At the revPBE level, a two-dimensional crystal of ZrSn2STe4Se (remark: doubtful) shows a work function φ of 5.03 eV.
According to WC, CoFe in R-3m has a DOS near E_F (about ±0.2 eV) of 1.022 states/eV per atom, an average electron speed at the Fermi level of 3.028 10⁵ m/s, a spin polarization around the Fermi energy of -58.65 % and a maximum spin magnetic moment on a single atom of 2.549 μ_B. Experimentally, CoFe (Pm-3m) has an ordered moment of 2.9 μB (for Fe, ordered alloy, neutron diffraction and magnetometer).
According to DFT-PBEsol, LiNiPO4 in Pnma (remark: not the ground state) has a maximum spin magnetic moment on a single atom of 1.606 μ_B. In experiments on it, the ordered moment is 2.2 μB (for Ni, give or take 0.2, at 5 K, by neutron diffraction, on a single crystal).
According to PET-OMAD-S (machine-learned potential), SnHgSeTe in P4/mmm has a lowest Γ-point phonon frequency excluding acoustic modes (imaginary reported as negative) of -29.76 cm⁻¹.